When rutile-type calcium dichloride (at 6 GPa) is calculated with r2SCAN, the hole mass (harmonic mean over directions) is 1.821 m_e.
When intermetallic Ag2Cu3InSn2 in Pm (at 3 GPa) is calculated with r2SCAN, the density of states within about 0.2 eV of the Fermi level is 0.320 states/eV per atom.
In the lab, Cu (Fm-3m) shows a shear modulus of 48 GPa (bulk) and a Young's modulus of 117 GPa (hard temper). We ran r2SCAN on hcp copper and found that its density of states within about 0.2 eV of the Fermi level is 0.309 states/eV per atom, its mean Fermi velocity is 10.11 10⁵ m/s, its shear modulus (Hill average) is 56.53 GPa, its Young's modulus (Hill average) is 151.8 GPa, its elastic constant C11 is 243.4 GPa and its elastic constant C12 is 137.8 GPa.
We ran PBE+D3(BJ) on tantalum vanadium molybdenum selenide (TaVMo2Se8) in P-6m2 and found that its volume is 20 Å³ per atom.
When MoVS2Se2 in P-6m2 is calculated with PBE+D3(BJ), the density of states within about 0.2 eV of the Fermi level is 0.246 states/eV per atom, the spin polarisation near the Fermi level is -6.27 % and the largest spin moment on one atom is 0.778 μB.
We ran PBEsol on strontium manganese tin oxide (Sr2MnSnO6) in P4/mmm (remark: not the ground state; doubtful) and found that its density of states within about 0.2 eV of the Fermi level is 0.119 states/eV per atom and its spin polarisation near the Fermi level is 93.50 %.
We ran PBE+D3(BJ) on cerium monoxide in R3m (at 6 GPa) (remark: not the ground state) and found that its largest spin moment on one atom is 0.617 μB.
We ran PBE on Rb4NiAu6Si2 in R-3m and found that its lattice constant a is 6.602 Å and its lattice constant c is 26.94 Å.
We ran r2SCAN on an isolated sheet of ordered Hf0.25Zr0.75S2 and found that its mean electron effective mass is 0.48 electron masses.
When Ge (Fd-3m) is measured, the highest zone-centre phonon is 300.5 cm⁻¹ (diamond cubic, 300 K, micro-Raman spectroscopy). When diamond-cubic Ge in Fd-3m is calculated with revTPSS (remark: without LO-TO splitting), the highest zone-center phonon frequency is 300 cm⁻¹.
When epsilon-cobalt monosilicide (-4.5% uniaxial strain along [110]) is calculated with PET-MAD-S 1.6 (machine-learned potential), the energy relative to the unstrained cell is 22.59 meV/atom and the uniaxial stress, positive in tension is -15.80 GPa.
We ran PBE on Cd2Mg6CN in P4/mmm and found that its formation energy is -0.1 eV per atom.
When PbSb2O6-type calcium metaantimonate in P-31m is calculated with PBEsol, the calculated smallest direct gap is 3.143 eV.
When hexagonal molybdenum monophosphide is calculated with PBE, the lowest optical phonon at the zone centre (negative if imaginary) is 392.7 cm⁻¹.
When ordered Si0.75Ge0.25O2 in C2 is calculated with PET-OMat-S+D3(BJ) (machine-learned potential), the volume is 14 Å³ per atom.
We ran PBE on calcium titanium chromium oxide (Ca2TiCrO6) in P4/mmm (at 8 GPa) and found that its lattice constant a is 3.778 Å, its lattice constant c is 7.582 Å, its density is 4.235 g/cm³, its mean distance to the nearest neighbour is 2.036 Å, its shortest distance from Cr to its first shell of neighbours is 1.867 Å and its longest distance from Cr to its first shell of neighbours is 1.889 Å.
We ran PBEsol on Pb3SiGe4 in P3m1 (+1.5% uniaxial strain along [1-100]) and found that its mean transverse strain is -0.386 %.
We ran PBE on ordered Na0.5Li0.5Cl in P4/mmm (-1.5% biaxial strain in the (001) plane) and found that its strain normal to the (001) plane is 0.955 %.
We ran PBE+D4 on Na6Te2O8FCl in Fm-3m and found that its formation energy is -1.6 eV per atom.
We ran PBEsol on magnesium indium telluride in I-4 (remark: without LO-TO splitting) and found that its highest zone-center phonon frequency is 257 cm⁻¹.
We ran PBEsol on Sn2GeSi3N8 in Pm (+2.25% biaxial strain in the (001) plane) (remark: doubtful) and found that its hole mass (harmonic mean over directions) is 2.154 m_e.
When unstrained ThO2 (Fm-3m) is measured, the electronic permittivity is 4.3 (square of refractive index above lattice frequencies) and the refractive index is 2.17 (at 589 nm). We ran r2SCAN on fluorite thorium(IV) oxide (+2% biaxial strain in the (001) plane, other dimensions held) and found that its lowest optical phonon at the zone centre (negative if imaginary) is 235.1 cm⁻¹, its mean electronic relative permittivity is 4.493, its long-wavelength refractive index (mean over directions) is 2.120 and its birefringence (extraordinary less ordinary index) is -0.021.
We ran PET-OMat-S (machine-learned potential) on Cs2CoSe2 in Ibam (remark: not the ground state) and found that its volume is 36 Å³ per atom.
Experiment gives NaPb (I41/acd) a volume of 31.04 Å³/atom (diffraction). When NaPb in P4/mmm is calculated with MACE-MPA-0 (machine-learned potential), the volume is 29 Å³ per atom.